orthorhombic Cd<sub>2</sub>Pb<sub>2</sub>SeTe<sub>3</sub> [Amm2]
functional: HSE
calculated band gap: 0.9 eV

bcc chromium, -1% isotropic strain within the (001) plane
functional: PBEsol+DMFT
calculated band gap: 0.0 eV
experiment: unstrained Cr (bcc, Im-3m): band gap = 0 eV (a metal, no gap)

tetragonal Cu<sub>2</sub>HgS<sub>4</sub>Sn [I-42m], uniaxial [100] strain of -4.5%, laterally clamped
functional: HSE
calculated band gap: 0.9 eV
experiment: unstrained Cu2HgS4Sn (I-42m): band gap = 0.9 eV (powder, diffuse reflectance)

cubic LaAlO3 [Pm-3m]
functional: PBE0@PBE
calculated band gap: 5.8 eV
experiment: LaAlO3 (R-3c): band gap = 5.6 eV (single crystal, optical measurement)

tetragonal AuBi<sub>2</sub>CuO<sub>2</sub>Se<sub>2</sub> [P-4m2]
functional: sX-LDA
calculated band gap: 0.9 eV

tetragonal Al<sub>2</sub>InN<sub>4</sub>Sc [I-4m2], constrained to the YScAl<sub>2</sub>N<sub>4</sub> lattice
functional: optB86b-vdW
calculated band gap: 1.6 eV

hexagonal C<sub>2</sub>Cr<sub>3</sub>Ga [P6<sub>3</sub>/mmc], uniaxial [11-20] strain of +1%
functional: HSE
calculated band gap: 0.0 eV

hexagonal molybdenum diselenide [P-6m2], at 1.5 GPa
functional: DFT-LDA
calculated band gap: 1.1 eV
experiment: MoSe2 (P-6m2): optical gap = 1.57 eV (film, 1 layer, 300 K, micro-photoluminescence)

tetragonal F<sub>2</sub>I<sub>2</sub>MgRb<sub>2</sub> [I4/mmm]
functional: DD-r²SCANH
calculated band gap: 6.0 eV

hexagonal AlCoNiPd<sub>3</sub> [P-6m2]
functional: r²SCAN
calculated band gap: 0.0 eV

tetragonal Hg<sub>2</sub>Se<sub>7</sub>Zn<sub>5</sub> [I-4m2]
functional: HSE
calculated band gap: 1.1 eV

rhombohedral Mg<sub>4</sub>Se<sub>5</sub>Sn [R-3m], [0001], [11-20] shear strain component = +1.12%
functional: GGA-PBEsol
calculated band gap: 0.7 eV